Computed values

At the PBE+U level, Mn2Ni3O7 (Cmc21) shows a volume of 11.0 Å3/atom.

At the GW (G0W0@LDA) level, B1 sodium iodide (+2.4% biaxial strain parallel to (110), zero out-of-plane strain) shows a calculated lowest direct bandgap of 5.498 eV. In the lab, unstrained NaI (rock salt, Fm-3m) shows a band gap of 5.9 eV (mostly low-temperature values).

According to DFT (PBEsol), FeCr5Se3Te3 (P3m1) ((0001) biaxial strain, ε = -1.5%) has a volume of 18.1 Å3/atom.

According to EAM (force field), Al2CuAg (R3m) ((11-20) biaxial strain, ε = +2%) has a volume of 16.0 Å3/atom.

According to optB88-vdW, AuBiPF (P3m1) has a near-Fermi-level density of states (DOS, window half-width ≈ 0.2 eV) of 0.521 states/eV per atom and a mean magnitude of the group velocity on the Fermi surface of 5.229 10⁵ m/s.

At the TPSS level, In2AsSb (P-4m2) shows an E_f of -0.12 eV/atom.

At the DFT (PBE) level, ferroelectric lithium tantalate (R3c) ((0001) biaxial strain, ε = -1.2%) shows an average electron effective mass of 1.02 m_e.

At the DFT (PBE) level, AlScN2 (P3m1) (at a pressure of 3 GPa) shows a lattice parameter along the a axis of 3.324 Å, a lattice parameter c of 5.163 Å, a D_calc of 3.360 g/cc, an average nearest-neighbor distance of 1.942 Å, a minimum distance from N to its nearest neighbors of 1.882 Å and a first-shell N bond distance (max.) of 2.153 Å.

According to MACE-MPA-0 (machine-learned potential), MoCrN2 (Pmm2) has an E_f of -0.39 eV/atom.

According to DFT (PBEsol), Mo2WN3 (P63/mmc) (at a pressure of 2.5 GPa) has a near-Fermi-level density of states (DOS, window half-width ≈ 0.4 eV) of 0.447 states/eV per atom.

According to DFT (r2SCAN), In8TeSSe6 (Cm) (+1.6% biaxial strain parallel to (100), zero out-of-plane strain) has a calculated lowest direct bandgap of 0.613 eV.

According to DFT (LDA), CdMgSe2 (R3m) has a lowest zone-center optical phonon frequency (negative if imaginary) of 41.76 cm⁻¹.

According to GFN1-xTB (tight binding), B2NP (R3m) (+0.8% uniaxial deformation along [0001]) has a lowest zone-center optical phonon frequency (negative if imaginary) of 282.9 cm⁻¹.

At the WC level, PtTe (R-3m) shows a calculated bandgap of 0.00 eV. When PtTe (R-3m) is measured, the band gap is 0 eV (a metal, no gap).

At the RPBE level, alpha-iron (at a pressure of 6 GPa) shows a calculated bandgap of 0.00 eV. Experiment gives Fe (Im-3m) at ambient pressure a band gap of 0 eV (a metal, no gap).

At the optB88-vdW level, B1 silver(I) bromide shows an elastic stiffness constant C44 of 3.37 GPa, a Hill-averaged Poisson ratio of 0.414, a polycrystalline longitudinal sound velocity of 2.870 km/s, a transverse elastic wave velocity in the polycrystal of 1.098 km/s and a Debye characteristic temperature from elastic data of 127.2 K. As measured, it has a C44 of 7.2 GPa (300 K), a Poisson's ratio of 0.399 (rock salt, single crystal, 300 K, Hill average of measured single-crystal constants, ultrasonic pulse), a longitudinal speed of sound of 3.06 km/s (low temperature, LA phonon velocity near zone centre) and a Debye temperature of 144 K (298 K, calorimetric, room temperature fit).